Simulation summary

Task: estimate the r2SCAN+rVV10 result for LaSrO2At [#11].
Answer: hole mass (along b) 0.71 m_e, hole mass (at 5° from c) 4.7 m_e and hole mass (at 5° from the normal to the bc plane) 15 m_e

Q: What does DFT-r2SCAN give for Cu4CaAs2 [#166]?
A: The field gradient Vzz (Ca) is -0.56 ×10²¹ V/m², the field gradient's asymmetry (Ca) is 0.00, the quadrupole coupling size (Ca) is 0.555 MHz, the highest NQR line (Ca) is 0.119 MHz, the field gradient Vzz (As) is 1.31 ×10²¹ V/m² and the field gradient's asymmetry (As) is 0.00.

Q: What does DFT-r2SCAN give for Sn3Pd12Y [#123]?
A: The interband ε2 (0.5 eV) is 45, the interband ε2 (0.75 eV) is 40, the interband ε2 (1 eV) is 55, the interband ε2 (1.25 eV) is 41, the interband ε2 (1.5 eV) is 39 and the interband ε2 (2 eV) is 30.

Task: estimate the DFT-r2SCAN result for In4AuPd3Ba2 [#115].
Answer: reflectance (450 nm) 47 %, reflectance (550 nm) 71 %, reflectance (633 nm) 71 % and reflectance (650 nm) 71 %

Task: estimate the DFT-r2SCAN result for Ru2LaSi2 [#139].
Answer: states at the Fermi level per eV per atom of its element (La 5d) 0.47, states at the Fermi level per eV per atom of its element (La 4f) 0.059, states at the Fermi level per eV per atom of its element (Ru 4d) 0.38 and states at the Fermi level per eV per atom of its element (Si 3p) 0.18

Q: What does DFT-r2SCAN give for SnRu3Hf2 [#123]?
A: The states at Fermi level with spin-orbit coupling is 0.21 per eV per atom.

Q: What does r2SCAN+rVV10 give for C12H14Cl2N6O4 [#2]?
A: The volume is 10.0 Å³ per atom.

Q: What does r2SCAN+rVV10 give for AmRbI6 [#2]?
A: The sizes of spin moments (with spin-orbit coupling, Am) is 5.89 μB and the net spin moment (with spin-orbit coupling) is 5.90 μB per formula unit.

Q: What does DFT-r2SCAN give for Pt3Rh2Fe3 [#71]?
A: The resistivity times mean free path along worst axis is 17.4 ×10⁻¹⁶ Ω m² and the spin polarisation of current is 23 %.

Q: What does r2SCAN+rVV10 give for Y2Se3 [#12]?
A: The distance to the next valence band is 0.00 eV.

Task: estimate the DFT-r2SCAN result for RuPtSr2O6 [#12].
Answer: shear modulus 47.7 GPa, Young's modulus 128 GPa, Poisson ratio 0.34, density 6.96 g/cm³, hydrostatic bulk modulus 124 GPa and universal anisotropy index 2.6

Task: estimate the DFT-r2SCAN result for BaMgIn [P4/nmm].
Answer: absorption of a small sphere in water (400 to 700 nm) 20 μm²/μm³ and absorption of a small sphere in water (700 to 1350 nm) 6.6 μm²/μm³

Task: estimate the DFT-r2SCAN result for Pt3HfSc2 [#71].
Answer: volume 18.6 Å³ per atom

Q: What does DFT-r2SCAN give for Rb6O5PCl [#216]?
A: The electrons per atom (filled shells, Rb 4p) is 6.0, the band centre from the valence band top (filled shells, Rb 4p) is -10.81 eV, the electrons per atom (filled shells, P 3p) is 1.1, the band centre from the valence band top (filled shells, P 3p) is -5.12 eV, the electrons per atom (filled shells, O 2p) is 5.2 and the band centre from the valence band top (filled shells, O 2p) is -2.26 eV.

Q: What does DFT-r2SCAN give for Fe5Si [#164]?
A: The wavelength (dip in reflectance) is 400 nm and the reflectance (dip in reflectance) is 46 %.

Q: What does DFT-r2SCAN give for AuKH3 [#139]?
A: The calculated band gap is 2.02 eV.

Task: estimate the DFT-r2SCAN result for La3Ru2Zn9 [Immm].
Answer: interband ε2 (0.5 eV) 91, interband ε2 (0.75 eV) 62, interband ε2 (1 eV) 48, interband ε2 (1.25 eV) 37, interband ε2 (1.5 eV) 29 and interband ε2 (2 eV) 20

Task: estimate the DFT-r2SCAN result for CoMg2Ge [#194].
Answer: permittivity at 633 nm (ε1) 3.2 and permittivity at 633 nm (ε2) 14

Q: What does r2SCAN+rVV10 give for InCmCl6 [#5]?
A: The mean Bader basin volume (In) is 13.5 Å³, the mean Bader basin volume (Cm) is 19.3 Å³ and the mean Bader basin volume (Cl) is 32.4 Å³.

Task: estimate the r2SCAN+rVV10 result for Si2As2O7 [#2].
Answer: mean Bader basin volume (Si) 2.8 Å³, mean Bader basin volume (As) 17.2 Å³ and mean Bader basin volume (O) 16.5 Å³

Task: estimate the r2SCAN+rVV10 result for ScY2Te3 [#71].
Answer: colour CIELAB (L*) 52, colour CIELAB (a*) 33, colour CIELAB (b*) 10 and colour CIELAB (C*) 34

Task: estimate the DFT-r2SCAN result for NiB [#19].
Answer: volume 7.8 Å³ per atom
Measurements on NiB (Cmcm) find a volume of 8.02 Å³/atom (diffraction).

Task: estimate the DFT-r2SCAN result for SnNb4C2P [#187].
Answer: wavelength (dip in reflectance) 600 nm and reflectance (dip in reflectance) 49 %

Q: What does DFT-r2SCAN give for half-Heusler CuMgSb?
A: The shear modulus is 43.9 GPa, the Young's modulus is 110 GPa, the Poisson ratio is 0.26, the density is 5.88 g/cm³, the hydrostatic bulk modulus is 75.4 GPa and the universal anisotropy index is 0.32.

Q: What does DFT-r2SCAN give for Sn2Mg2LaCa [#164]?
A: The electrons per atom (filled shells, La 5d) is 2.4, the band centre from the Fermi level (filled shells, La 5d) is -1.95 eV, the electrons per atom (filled shells, La 4f) is 0.1, the band centre from the Fermi level (filled shells, La 4f) is -1.58 eV, the electrons per atom (filled shells, Sn 5s) is 1.6 and the band centre from the Fermi level (filled shells, Sn 5s) is -7.80 eV.

Task: estimate the DFT-r2SCAN result for GaRu3Sc2 [#166].
Answer: log moment slope with log volume 2.08 and hydrostatic bulk modulus 165 GPa

Q: What does DFT-r2SCAN give for BiGa4Mg5 [#123]?
A: The plasma frequency is 8.70 eV, the rms Fermi velocity is 13.2 ×10⁵ m/s, the resistivity times mean free path is 8.98 ×10⁻¹⁶ Ω m², the lowest plasma frequency is 6.89 eV, the highest plasma frequency is 9.48 eV and the resistivity times mean free path along best axis is 7.82 ×10⁻¹⁶ Ω m².

Task: estimate the DFT-r2SCAN result for PdAc2RaO5 [#127].
Answer: field gradient Vzz (Ra) -12.9 ×10²¹ V/m², field gradient's asymmetry (Ra) 0.00, field gradient Vzz (Ac) 20.7 ×10²¹ V/m² and field gradient's asymmetry (Ac) 0.32

Task: estimate the DFT-r2SCAN result for Zr2CrS4 [#12].
Answer: bulk modulus 69 GPa

Task: estimate the DFT-r2SCAN result for LiNbO3-type LiOsO3 [R3c].
Answer: volume 9.8 Å³ per atom

Q: What does r2SCAN+rVV10 give for the 99Ru Mössbauer spectrum of C10H17Cl5ORuS2 [#2]?
A: The isomer shift against Ru metal (Ru) is -0.31 mm/s, the quadrupole coupling (Ru) is 0.25 mm/s, the field gradient Vzz (Ru) is 3.24 ×10²¹ V/m² and the field gradient's asymmetry (Ru) is 0.89.

Q: What does DFT-r2SCAN give for ScCu4Se4 [#121]?
A: The shear modulus is 29.4 GPa, the Young's modulus is 77.1 GPa, the Poisson ratio is 0.31, the density is 5.58 g/cm³, the hydrostatic bulk modulus is 67.5 GPa and the universal anisotropy index is 0.16.